DFT results

- V3Mo (space group Fm-3m), (110) surface, 4.2 Å film: HISS computed band gap 0.00 eV
- Ti3Ni3GeSi2, (10-10) film, film thickness ~10 Å, plane indexed on the ordered lattice: HSE computed band gap 0.00 eV
- TiCoP (space group Pnma), (001) surface, 10.2 Å film: HSE computed band gap 0.00 eV
- wurtzite AlAs (space group P63mc): SG4 computed band gap 1.56 eV [expt.: AlAs (F-43m): band gap = 2.16 eV]
- Cs2SrSn2S4 (space group No. 12): GW (G₀W₀@HSE06) computed band gap 2.00 eV
- Rh2Pt3 (110) (space group No. 139), 7.7 Å thick film: HSE computed band gap 0.00 eV
- NbFe2In (110) (space group No. 225), 8.6 Å thick film: GGA-PBEsol computed band gap 0.00 eV
- ZrPdSb (001) (space group No. 62), 11.9 Å thick film: HSE computed band gap 0.00 eV
- orthorhombic CaVO3 (space group Pnma): HSE computed band gap 0.00 eV
- RuBiSb (space group P21/c), (010) surface, 13.6 Å film: HSE computed band gap 0.36 eV
- B2NP (100) (space group No. 31), 4.3 Å thick film: HSE computed band gap 1.73 eV
- sodium ozonide (NaO3) (space group No. 44), (010)-oriented surface, 10.8 Å thick film: vdW-DF computed band gap 0.00 eV
- vacancy-ordered double perovskite rubidium hexabromopalladate(IV), (110)-oriented surface, 14.6 Å thick film: GGA-PBEsol computed band gap 0.57 eV
- FrAuSe (100) (space group No. 63), 10.9 Å thick film: HSE computed band gap 2.27 eV
- MoCoSi (space group F-43m), (110) surface, 7.8 Å film: DFT-LDA (remark: doubtful: the gap is so narrow that the bands may be crossed or inverted) computed band gap 0.03 eV
- MgAg2Cu, (110) film, around 11 angstroms thick, outermost silver swapped out for lithium: r²SCAN computed band gap 0.00 eV
- HfTiGe (space group No. 189): SG4 computed band gap 0.00 eV
- VO2 (space group P-1), (100) surface, 13.8 Å film: HSE computed band gap 1.65 eV [expt.: bulk VO2 (P-1): band gap = 0.6 eV (infrared micro-reflectance and micro-ellipsometry)]
- Pt3TiNi2Al9 (space group R3): GGA-PBEsol computed band gap 0.00 eV
- Pd2Cu2InSn (space group I4mm), (100) surface, 3.8 Å film: r²SCAN computed band gap 0.00 eV
- BaAlGaB2O7 (space group No. 146): HSE computed band gap 6.10 eV
- Mg2ScPd2 (11-20) (space group No. 164), 9.0 Å thick film: HISS computed band gap 0.00 eV
- Pt5Ag6, (100) film, film thickness ~9 Å, {211}-oriented with respect to the parent cubic axes, Au in place of the outermost Pt: HSE computed band gap 0.00 eV
- KNa2VO4, (100) film, film thickness ~14 Å, plane indexed on the ordered lattice, Se replacing the outermost O atoms: HSE12 computed band gap 2.98 eV